According to DFT-r2SCAN, elemental gallium-II (#220) (+1.6% uniaxial deformation along [111], cell otherwise fixed) has an avg. NN distance rNN of 2.798 angstrom, a minimum first-shell coordination distance d_min of Ga of 2.798 angstrom and a longest Ga bond length in the first coordination shell of 2.820 angstrom. At the r²SCAN+D3(BJ) level, monoclinic ordered MoS₀.₅SeTe₀.₅ (#8) (uniaxially strained by -1.2% along [001]) shows an a of 26.97 angstrom, a unit cell dimension b of 3.331 angstrom, a lattice constant c of 5.680 angstrom, a density of 6.784 g cm⁻³, an avg. NN distance rNN of 2.511 angstrom and a minimum first-shell coordination distance d_min of Te of 2.685 angstrom. According to DFT-PBE, monoclinic ordered W₀.₅Mo₀.₅ (#11) has a volume of 16 Å3/atom. According to DFT-PBE, Sn2Si3Ge5 (Imm2) (+1% biaxial strain in the (001) plane) has a volume of 25 Å3/atom. At the DFT-PBEsol level, monoclinic Bi₂O₆SnZn (#8) shows an orientationally averaged effective hole mass (harmonic average) of 1.152 m_0. At the DFT-PBE level, rhombohedral AgFeOTe (#160) (remark: not the ground state) shows a calculated bandgap of 0.0 eV. According to DFT-PBEsol, Be2TaVC2 (P-6m2) (on the lattice of Be2TaVB2) has a calculated bandgap of 0.0 eV. According to PBE0@PBE, tetragonal ordered Sn₀.₅Ge₀.₅O (#129) (uniaxially strained by +1% along [110]) has a calculated minimum direct band gap of 3.279 eV. According to rigid-ion Morse (force field), rutile-type ZrO2 (P42/mnm) (-1.5% biaxial strain in the (001) plane) has a volume of 13 Å3/atom. In the lab, unstrained ZrO2 (P21/c) shows a volume of 11.73 Å³/atom (298 K, diffraction). According to PET-OMAD-S (machine-learned potential), cubic zinc metatitanate (#221) (at 8 GPa) has a lowest ω_opt(Γ) (< 0 if imaginary) of -267.1 cm-1. According to DFT-PBE, Cs2RbBr3 (I4/mmm) has a Voigt–Reuss–Hill shear modulus of 5.41 GPa, an E_VRH of 13.89 GPa, an elastic modulus C11 of 17.49 GPa, an elastic modulus C12 of 10.59 GPa and an elastic modulus C13 of 3.95 GPa. According to DFT-PBE, antiperovskite AlCLa₃ ((001)-plane biaxial strain: +3%) has a density of 5.152 g cm⁻³, an avg. NN distance rNN of 2.836 angstrom, a minimum first-shell coordination distance d_min of C of 2.558 angstrom, a longest C bond length in the first coordination shell of 2.679 angstrom and a perpendicular strain ε⊥ along the (001) normal of -1.680 %. According to DFT (LDA), cubic Li₂MnSn (#225) has a volume of 15 Å3/atom. At the DFT-PBE level, orthorhombic BFeNi (#69) shows a mean density of states in a window of roughly ±0.2 eV centred on EF of 0.790 states/eV per atom, a spin polarisation near the Fermi level of -15.85 % and a maximum local spin moment of 1.841 Bohr magnetons. At the DFT-PBEsol level, Mn2Fe2N (Cmmm) (-2.25% uniaxial strain along [001]) shows a volume of 10 Å3/atom. According to DFT (LDA), monoclinic CoPt₃Si₄ (#11) has a volume of 14 Å3/atom.